Computed values

Within SevenNet-l3i5 (machine-learned potential), half-Heusler ScNiBi [F-43m] (remark: without LO-TO splitting) is found to have a top zone-centre optical mode of 196 cm⁻¹.
When Mg2Si (Fm-3m) is measured, the smallest direct gap is 2.27 eV (antifluorite, E0 transition at k = 0, tentative assignment, electroreflectance). Within GLLB-SC, Mg2Si [Fm-3m] is found to have a calculated smallest valence-to-conduction band gap at the same k-point of 2.527 eV.
Within PET-OMAD-S (machine-learned potential), K5Cl3Br2 [No. 166] (shear strain of +2.4% between the [0001] and [11-20] directions) is found to have a ΔE vs. the undeformed cell of 0.739 meV atom⁻¹ and a stress in shear of 0.309 GPa.
Within DFT (PBEsol), bcc Pd is found to have an average DOS within approximately ±0.2 eV of the Fermi level of 1.345 states/eV per atom and an average Fermi velocity of 4.580 10⁵ m/s.
Pb2SSe [No. 166] was studied in r2SCAN+rVV10, where its cell volume per atom equals 27.5 Å^3/atom.
Within DFT (PBEsol), PbGe7 [No. 25] (shear strain of +4.5% between the [100] and [010] directions) is found to have an average DOS within approximately ±0.2 eV of the Fermi level of 0.085 states/eV per atom, a ΔE vs. the undeformed cell of 4.015 meV atom⁻¹ and a stress in shear of 1.147 GPa.
antiperovskite Fe3RhN (-1% (001) biaxial strain) was studied in DFT (PBE) (remark: doubtful), where its average DOS within approximately ±0.2 eV of the Fermi level equals 0.809 states/eV per atom and its spin polarization near the Fermi level equals -48.32 %.
In experiments on unstrained LiCl (Fm-3m), the band gap is 9.4 eV. B1 LiCl (-1% (110) biaxial strain) was studied in DFT (PBEsol), where its calculated smallest valence-to-conduction band gap at the same k-point equals 6.399 eV.